* La2ScGaO6 (space group P4/mmm): GGA-PBE calculated minimum vertical band gap 2.908 eV
* Si2 Ta1 Ti1 (space group Cmmm): vdW-DF-cx N(E) within ~0.2 eV of EF 0.528 states/eV per atom, average band velocity magnitude at EF 4.522 10⁵ m/s
* Bi1 Br1 O4 Sb1 Y1 (space group I4/mmm), +1.5% biaxial strain in the (001) plane, other dimensions held: GGA-PBEsol lowest zone-center optical phonon frequency (negative if imaginary) 58.00 cm-1
* Ge4 S1 Se1 Te2 (space group Pm): PBEsol0 calculated minimum vertical band gap 1.514 eV
* Al1 B1 N2 (space group P4̄m2): GGA-PBE (remark: doubtful: it includes the strain energy of another functional's geometry) enthalpy of formation -0.96 eV atom⁻¹
* CdCl2-type CoCl2 (space group R-3m), +1.6% uniaxial strain along [11-20], other dimensions held: rVV10 highest spin magnetic moment among all atomic sites 2.508 μB, E_strained − E_unstrained 1.147 meV atom⁻¹, σ (uniaxial, tension positive) 1.089 GPa [measured: unstrained CoCl2 (rhombohedral, R-3m): ordered moment = 3.1 μB (for Co, neutron diffraction)]
* Zn3GaAlO6 (space group R3m), -1.5% uniaxial strain along [0001]: GGA-PBEsol V/N 10.8 Å^3/atom
* MgAl2 (space group Fd-3m): GGA-PBE lowest zone-center optical phonon frequency (negative if imaginary) 111.9 cm-1
* α-cristobalite SiO2 (space group P41212), -1.5% uniaxial strain along [001]: non-SCC DFTB (tight binding) lowest zone-center optical phonon frequency (negative if imaginary) 45.29 cm-1
* K2SnCl6 (space group P21/c), +1.6% biaxial strain in the (010) plane: r²SCAN (remark: doubtful) directionally averaged hole effective mass (harmonic mean) 2.846 m_e
* Ag2 H1 N1 (space group R3m): GGA-PBE enthalpy of formation 0.66 eV atom⁻¹
* As2 Ca1 Cd2 (space group P3̄m1), -1.5% biaxial strain in the (0001) plane: PBEsol+D3(BJ) calculated minimum vertical band gap 0.402 eV
* indium(II) telluride, sheet: r²SCAN calculated VBM–CBM gap 1.88 eV
* Pd1 Pt1 Si2 (space group P2₁/m): GGA-PBE V/N 15.2 Å^3/atom
* Nb1 Re1 S6 W1, sheet, +1.2% biaxial strain in its plane: r²SCAN mean nearest-neighbour (NN) spacing 2.413 angstrom, thickness d from the bottommost to the topmost atom 3.160 angstrom, min. S–1NN distance 2.387 angstrom, first-shell S bond distance (max.) 2.463 angstrom
* Sn2S3Se (space group Cm), +1.2% biaxial strain in the (100) plane: BLYP+D3(BJ) (remark: doubtful) CBM effective mass 0.34 m_e
* Bi1 I1 Na1 P1 (space group R3m): PET-OMat-S (machine-learned potential) lowest zone-center optical phonon frequency (negative if imaginary) 49.99 cm-1
* CsCl-type AuLu: GGA-PBEsol calculated VBM–CBM gap 0.00 eV [measured: band gap = 0 eV (CsCl type, a metal, no gap)]
* MnGe2 (space group I4/mcm): revTPSS net spin moment 0.52 μ_B/atom
* Hf1 S1 Se3 V1 (space group P3m1), spins alternating (10-10) planes: PBE+D3(BJ) N(E) within ~0.4 eV of EF 0.504 states/eV per atom, total energy referenced to the ferromagnetically initialised calculation 87.95 meV per V atom
* Cl3 P1 Sc2 (space group P4/mmm): PET-MAD-S 1.6 (machine-learned potential) elastic stiffness coefficient c44 24.71 GPa
* Cr2 Mg1 O7 Sr2 (space group P4̄2₁m): PBE+U highest spin magnetic moment among all atomic sites 1.980 μB
* rock-salt strontium monotelluride (space group Fm3̄m): GGA-PBE V/N 38.2 Å^3/atom
* Cu5 Mo2 Ti3 (space group P3m1): GGA-PBEsol enthalpy of formation 0.16 eV atom⁻¹
* Pt3 Se4 Te2 (space group C2/m), at 1.5 GPa: GGA-PBE cell length a 6.731 angstrom, lattice parameter b 11.65 angstrom, c-axis length 5.119 angstrom, density 9.564 g/cm^3, mean nearest-neighbour (NN) spacing 2.580 angstrom, min. Pt–1NN distance 2.553 angstrom
* Au3 K3 Sb2 (space group R3̄m): PET-OMat-S (machine-learned potential) lowest zone-center optical phonon frequency (negative if imaginary) 26.61 cm-1
* α-trimagnesium diantimonide, on the lattice of Mg3Bi2: r²SCAN G_VRH 9.61 GPa, Hill Young's modulus EH 26.40 GPa, elastic stiffness coefficient c11 66.84 GPa, elastic stiffness coefficient c12 29.92 GPa, elastic stiffness coefficient c13 12.87 GPa [measured: unstrained Mg3Sb2 (P-3m1): shear modulus = 15.7 GPa (resonant ultrasound spectroscopy), Young's modulus = 41 GPa (approximate value)]
* Pd1 Si1 W1 (space group Cm): LDA enthalpy of formation -0.16 eV atom⁻¹
* wurtzite indium monoantimonide, -1% biaxial strain in the (0001) plane: GGA-PBEsol cell length a 4.554 angstrom, c-axis length 7.609 angstrom, density 5.750 g/cm^3, mean nearest-neighbour (NN) spacing 2.805 angstrom, min. In–1NN distance 2.805 angstrom, first-shell In bond distance (max.) 2.826 angstrom [measured: InSb (P63mc): a = 4.571, c = 7.522 Å (nanostructure, X-ray diffraction); unstrained InSb (cubic, F-43m): density = 5.78 g/cm³]
* PbBiFeTiO6 (space group Imm2), -1.5% biaxial strain in the (100) plane: r²SCAN CBM effective mass 1.67 m_e
* Ru3Rh2Al5 (space group P4/mmm), +2% biaxial strain in the (100) plane, other dimensions held: GGA-PBE (remark: doubtful: it includes the strain energy of another functional's geometry) E_strained − E_unstrained -8.136 meV atom⁻¹
* C2 N1 Nb3 Ta3 (space group P3): GGA-PBE (remark: doubtful: it includes the strain energy of another functional's geometry) enthalpy of formation -0.72 eV atom⁻¹